Q: What does PBEsol give for Y₃ScS₄ (Pm-3m)?
A: The ΔHf is -2.1 eV per atom.

Q: What does r²SCAN give for TaNb₂W₃Al₂ (C2)?
A: The ΔHf is -0.1 eV per atom.

Q: What does r²SCAN give for K₂AuCuTe₂ (C2/m)?
A: The ΔHf is -0.7 eV per atom.

Task: estimate the PBEsol result for Hf4TiW (Amm2).
Answer: ΔHf 0.1 eV per atom

Task: estimate the PET-MAD-S 1.6 (machine-learned potential) result for ZnCdAs₈ (P-1).
Answer: ΔHf -0.1 eV per atom

Q: What does MS0 give for CsCl-type InSe?
A: The ΔHf is -0.1 eV per atom.
In the lab, InSe (phase not stated) shows a formation enthalpy of -28.2 kcal/mol (298 K, combustion calorimetry).

Q: What does HSE06 give for TaNi₃ (P6₃/mmc)?
A: The ΔHf is -0.3 eV per atom.

Q: What does LDA give for Sr₃ZnBi₂O₉ (P-3m1) (remark: doubtful: it includes the strain energy of another functional's geometry)?
A: The ΔHf is -2.1 eV per atom.

Q: What does PET-OMat-S (machine-learned potential) give for TiMoNiAl5 (P2)?
A: The ΔHf is -0.3 eV per atom.

Q: What does PBEsol give for Ba₂MgN₆C₆O₆ (R-3)?
A: The ΔHf is -1.3 eV per atom.

Q: What does r²SCAN give for LiNaBi2Ti4O12 (Amm2)?
A: The ΔHf is -2.7 eV per atom.

Task: estimate the PET-OMat-S (machine-learned potential) result for SiNiGe (Pnma).
Answer: ΔHf -0.1 eV per atom

Task: estimate the RPA@r²SCAN result for Ta₄CdC₂As (P-6m2).
Answer: ΔHf -0.5 eV per atom

Task: estimate the RPA@r²SCAN result for Mn₂P (I4/mcm).
Answer: ΔHf -0.2 eV per atom

Task: estimate the PBEsol result for Mg₂Hg₂ZnTe₅ (I-4m2).
Answer: ΔHf -0.4 eV per atom

Task: estimate the r²SCAN result for C₄H₁₀N₂O₄ (P2₁/c) (remark: doubtful: it includes the strain energy of another functional's geometry).
Answer: ΔHf -0.6 eV per atom
Measurements on it find a formation enthalpy of -528.4 kJ/mol for C2H5NO2 (298.15 K, Active Thermochemical Tables evaluation).

Q: What does HSE06+D3(BJ) give for C13H17Br2N5O2Pt (P-1) (remark: doubtful: the cell isn't fully relaxed)?
A: The ΔHf is -0.2 eV per atom.

Task: estimate the PBEsol result for Hf₃V₅Zn₂ (Amm2).
Answer: ΔHf 0.1 eV per atom

Task: estimate the r²SCAN result for SrCa₃MgIn₃ (R3m) (ordering with R3m symmetry, 25% of pairs unlike).
Answer: ΔHf -0.5 eV per atom

Task: estimate the MACE-MPA-0 (machine-learned potential) result for Fe₄CuPd₂Ni (P4/mmm).
Answer: ΔHf 0.0 eV per atom

Q: What does MS-B86bl give for BaLaC (P4/nmm) (remark: doubtful: it includes the strain energy of another functional's geometry)?
A: The ΔHf is 0.1 eV per atom.

Q: What does MACE-MPA-0 (machine-learned potential) give for InAl3BP5 (Cm)?
A: The ΔHf is -0.3 eV per atom.

Q: What does WC give for Hf₄CdGaN₂ (P-6m2) (remark: doubtful: it includes the strain energy of another functional's geometry)?
A: The ΔHf is -1.3 eV per atom.

Q: What does RPA@r²SCAN give for Li3CrH6 (C2/m)?
A: The ΔHf is -0.3 eV per atom.